Calculated properties

Sn3Ge4Si3 (Cm) by SevenNet-0 (machine-learned potential) → cell volume per atom 26.1 Å^3/atom
H2CrO2 (Cmc21), sheet, 2 layers by rVV10 (remark: not the ground state) → ionization potential 2.79 eV
α-Bi2Pd (C2/m), (010) surface, 8.7 Å film by PW91 (remark: doubtful: it includes the strain energy of another functional's geometry) → E<sub>surf</sub> 0.68 J/m²
α-GeSe (Pnma), two-dimensional structure, 3 layers by DFT-HSE06 → calculated smallest direct gap 1.420 eV; vs expt.: GeSe (Pnma): smallest direct gap = 1.52 eV (nanostructure, 4 layers, diffuse reflectance)
PtNiSi<sub>2</sub>(100) (Pmn2<sub>1</sub>), 3.5 Å film by DFT-PBE → E<sub>surf</sub> 1.54 J/m²
MoGeSi(110) (I4mm), 11.6 Å film by DFT-PBEsol (remark: doubtful: it includes the strain energy of another functional's geometry) → E<sub>surf</sub> 2.19 J/m²
CdCl2-type CdBr<sub>2</sub>, two-dimensional structure, 1 layer by DFT (LDA) → calculated smallest direct gap 3.234 eV; vs expt.: bulk CdBr2 (R-3m): band gap = 4.5 eV
CrSn2, (0001) film, about 7 Å thick, with Mo for the outermost Cr by DFT-PBEsol → magnetic moment 0.49 μB per atom
MoW<sub>2</sub>S<sub>6</sub> (Cm), two-dimensional structure, 1 layer by DFT-PBE → calculated bandgap 1.66 eV
tetragonal GeO<sub>2</sub>(101), 7.3 Å film by TPSS → ionization potential 7.30 eV
V<sub>4</sub>GaS<sub>8</sub> (F-43m) by DFT-PBE → cell volume per atom 17.8 Å^3/atom; vs expt.: volume = 17.34 Å³/atom (diffraction)
2H-WSe<sub>2</sub> (P6<sub>3</sub>/mmc) by rev-vdW-DF2 → calculated largest gap near E<sub>F</sub> 0.944 eV, calculated E<sub>gap</sub> (HOMO-LUMO) 0.944 eV; vs expt.: band gap = 1.2 eV (indirect)